DFT-HSE06 predicts that Ba2ZnPdO4 (No. 15) has a calculated minimum direct energy gap of 2.86 eV. DFT-r2SCAN gives YCu4Sn (No. 216) a volume of 16 Å^3/atom. AFQMC on cohesion (with the RPA's size correction) predicts that InP has an auxiliary-field QMC cohesive energy E_coh of 3.38 eV per atom and a correlation fraction of the cohesive energy (E_coh^corr/E_coh) of 48 %. Experimentally, it has a cohesive energy of 3.36 eV per atom (zincblende). r²SCAN+U+rVV10 gives romarchite (SnO) an incompressibility of 46 GPa. In the lab, SnO (P4/nmm) shows a bulk modulus of 35 GPa (powder, energy-dispersive X-ray diffraction under pressure). r²SCAN+rVV10 gives LaNbF7 (P21) a ρ_calc of 4.09 g/cm³, a decomposition energy ΔE_d (compound minus competing phases) of 47 meV/atom and a cohesive energy of 5.71 eV per atom. DFT-r2SCAN gives Sc4B3Bi (No. 156) a volume of 17 Å^3/atom. r²SCAN+U gives InVO3 (P2/c) a ρ_calc of 6.05 g/cm³ and a decomposition energy ΔE_d (compound minus competing phases) of 35 meV/atom. DFT-r2SCAN predicts that Ba2Mg3O5 (Cmc21) has a ρ_calc of 4.89 g/cm³, a decomposition energy ΔE_d (compound minus competing phases) of 45 meV/atom and a cohesive energy of 5.18 eV per atom. DFT-r2SCAN predicts that GdY3RuI5 (P1) has a formation energy from the elements of -1.3 eV per atom. the RPA on the spins' coupling (on r²SCAN+U's orbitals) gives Sr2Fe2O5 (No. 46) a RPA energy gain of ferromagnetic over antiparallel alignment of -215 meV per magnetic atom. DFT-r2SCAN gives TlRuO4 (No. 88) a ρ_calc of 5.97 g/cm³, a decomposition energy ΔE_d (compound minus competing phases) of 95 meV/atom, a cohesive energy of 4.15 eV per atom and a DOS(E_F) of 0.34 per eV per atom. DFT-r2SCAN gives HfFe3 (R-3m) a ρ_calc of 10.30 g/cm³, a decomposition energy ΔE_d (compound minus competing phases) of 38 meV/atom, a cohesive energy of 5.25 eV per atom and a DOS(E_F) of 0.38 per eV per atom. DFT-r2SCAN gives BaWCu2 (No. 166) a volume of 24 Å^3/atom. r²SCAN+rVV10 gives ScSbS3 (I4/mmm) a formation energy from the elements of -1.0 eV per atom. r²SCAN+rVV10 predicts that Cu2Hg2O5 (P2/c) has a formation energy from the elements of -0.4 eV per atom. DFT-r2SCAN gives K2HfTiTe4 (P2/m) (no spin) a calculated VBM–CBM gap of 0.0 eV. DFT-r2SCAN predicts that La2Mg3N4 (No. 11) (NM calculation) has a ρ_calc of 4.87 g/cm³ and a cohesive energy of 4.66 eV per atom. DFT-r2SCAN predicts that LaCu3O6 (Imma) has a ρ_calc of 5.57 g/cm³, a decomposition energy ΔE_d (compound minus competing phases) of 100 meV/atom and a cohesive energy of 4.62 eV per atom. r²SCAN+rVV10 gives GaGeBi2 (No. 143) (remark: the magnetic order is undecided) a largest local moment of 0.15 Bohr magnetons, a saturation magnetisation μ_0M_s of 0.00 T and a magnitude of the spin polarisation P at the Fermi energy of 6 %. DFT-r2SCAN gives ScHf2B2 (P4/mbm) a formation energy from the elements of -0.5 eV per atom. r²SCAN+U gives CrTiO4 (No. 65) a formation energy from the elements of -2.6 eV per atom. r²SCAN+rVV10 predicts that Nb2SiO7 (No. 15) has a magnetic moment of 0.0 μ_B/atom. DFT-r2SCAN gives Mg2Ti3O8 (P63mc) an incompressibility of 153 GPa. r²SCAN+rVV10 gives Zn2GaO3(NO3) (No. 14) a calculated minimum direct energy gap of 3.13 eV. r²SCAN+rVV10 predicts that Mg2NiP2 (C2/m) has a volume of 15 Å^3/atom. DFT-r2SCAN gives the (20-21) surface of Ni3AlSi2 (P6/mmm) (no spin) a work function of 4.9 eV. DFT-r2SCAN predicts that PtSi3 (No. 164) has a calculated VBM–CBM gap of 0.0 eV. DFT-r2SCAN predicts that NaSrNbVO6 (No. 4) has a volume of 12 Å^3/atom. r²SCAN+rVV10 gives Li24Zr6O19(O2)5 (No. 8) a ρ_calc of 3.53 g/cm³, a decomposition energy ΔE_d (compound minus competing phases) of 39 meV/atom and a cohesive energy of 5.08 eV per atom. DFT-r2SCAN predicts that Mo2CoNiPt3 (C2/m) has a formation energy from the elements of -0.2 eV per atom. r²SCAN+U predicts that Cu3O2(O2) (No. 2) has an incompressibility of 120 GPa. r²SCAN+U gives CuCo3O4 (No. 115) a magnetic moment of 0.0 μ_B/atom.